Q: What does PBEsol give for InGa2As3 in Cmc21?
A: The ρ is 5.441 g/cm^3, the mean nearest-neighbour (NN) spacing is 2.480 Å, the unit-cell parameter a is 12.27 Å, the b-axis lattice constant is 7.086 Å, the length of lattice vector c is 6.727 Å and the average nearest-neighbor distance at the 4-coordinate As site is 2.514 Å.

Q: What does PET-OMat-S (machine-learned potential) give for strontium lanthanum gallate in #107 ((110) in-plane biaxial strain of +0.5%)?
A: The V/N is 13.8 Å³/atom.

Task: estimate the HSE06@PBE result for a sheet of gallium(II) sulfide (+1.6% uniaxial strain along the shortest lattice vector).
Answer: VBM depth below vacuum 6.73 eV

Q: What does MACE-MPA-0 (machine-learned potential) give for gadolinium gallium oxide (GdGa₃O₆) in #8?
A: The B0 is 124 GPa.

Q: What does PBEsol give for strontium barium rhodium oxide (SrBaRhO₄) in #107 ((001) in-plane biaxial strain of +2.4%)?
A: The unit-cell parameter a is 4.023 Å, the length of lattice vector c is 12.73 Å, the ρ is 6.314 g/cm^3, the mean nearest-neighbour (NN) spacing is 2.159 Å, the shortest Sr nearest-neighbour distance is 2.527 Å and the largest Sr–ligand distance in the first coordination shell is 2.852 Å.

Q: What does PET-OMat-S (machine-learned potential) give for TaRhIrCo in Pmmm?
A: The enthalpy of formation is -0.50 eV/atom.

Q: What does HSE06@PBE give for potassium lithium bismuth oxide (KLiBi₂O₆) in #146?
A: The theoretical minimum direct band gap is 0.992 eV.

Task: estimate the HSE06 result for AlB₇N₈ in #42.
Answer: theoretical minimum direct band gap 5.077 eV

Task: estimate the r2SCAN result for hafnium titanium nitride (HfTiN₂) in #59 ((001) in-plane biaxial strain of -1.5%).
Answer: near-Fermi-level density of states (DOS, window half-width ≈ 0.2 eV) 0.348 states/eV per atom

Task: estimate the HSE06 result for molybdenum vanadium rhenium sulfide (Mo₂VReS₈) in #187 ((0001) in-plane biaxial strain of +2%).
Answer: magnetization M 0.15 Bohr magnetons per atom

Task: estimate the SevenNet-0 (machine-learned potential) result for lanthanum aluminum lutetium oxide (La₂AlLuO₆) in #156.
Answer: enthalpy of formation -3.13 eV/atom

Task: estimate the PBE+D3(BJ) result for AlB₃N₄ in #44 (under 4 GPa).
Answer: theoretical Eg 2.98 eV

Q: What does WC give for zirconium molybdenum chromium nitride (Zr₂Mo₅CrN₈) in #10?
A: The near-Fermi-level density of states (DOS, window half-width ≈ 0.4 eV) is 0.471 states/eV per atom.

Q: What does GW (G0W0 from PBE) give for MgZn3S2Se2 in P3m1 (at 8 GPa)?
A: The theoretical Eg is 3.36 eV.

Q: What does PET-OMAD-S (machine-learned potential) give for γ-Nb₄N₃ ((001) in-plane biaxial strain of -1.6%)?
A: The energy difference ΔE with respect to the unstrained lattice is 11.97 meV/atom and the mean biaxial stress (tension positive) is -10.71 GPa.

Q: What does PBEsol give for MoNbCo₄ intermetallic in #216?
A: The V/N is 11.9 Å³/atom.

Q: What does HSE06@PBE give for orthorhombic magnesium silicon nitride in #33 (+3.6% shear deformation between [001] and [010])?
A: The theoretical minimum direct band gap is 5.912 eV.
In experiments on MgSiN2 (Pna21), the smallest direct gap is 6.35 eV (film, optical transmittance).

Q: What does PBEsol give for GeZr2O6 in Immm (at 4 GPa)?
A: The unit-cell parameter a is 3.502 Å, the b-axis lattice constant is 4.965 Å, the length of lattice vector c is 10.50 Å, the ρ is 6.386 g/cm^3, the mean nearest-neighbour (NN) spacing is 2.102 Å and the average nearest-neighbor distance at the 8-coordinate Ge site is 2.090 Å.

Q: What does PBE give for wurtzite zinc sulfide in #186 (from an initial WZ structure)?
A: The total (electronic + ionic) dielectric constant is 9.2.
Measurements on ZnS (phase not stated) find a static permittivity of 8.32.

Q: What does PBE give for barium monoferrite (BaFe2S4) in I4/m (+1% uniaxial strain along [100])?
A: The magnetization M is 0.00 Bohr magnetons per atom.

Task: estimate the PET-OMat-S (machine-learned potential) result for Pb₃S₂Se in #10.
Answer: V/N 28.1 Å³/atom

Task: estimate the LDA+SOC result for W₆PtAl intermetallic in #200 (+1.5% biaxial strain in (001), no Poisson relaxation).
Answer: theoretical Eg 0.00 eV

Q: What does PBEsol give for Ru2PtNi in P3m1?
A: The Fermi velocity averaged over the Fermi surface is 3.149 10⁵ m/s.

Task: estimate the LDA result for 1T-HfS2 in P-3m1.
Answer: VRH shear modulus G 33.01 GPa, Young's modulus (Voigt–Reuss–Hill average) 79.43 GPa, elastic tensor component C11 159.3 GPa, elastic tensor component C12 31.34 GPa and elastic tensor component C13 9.40 GPa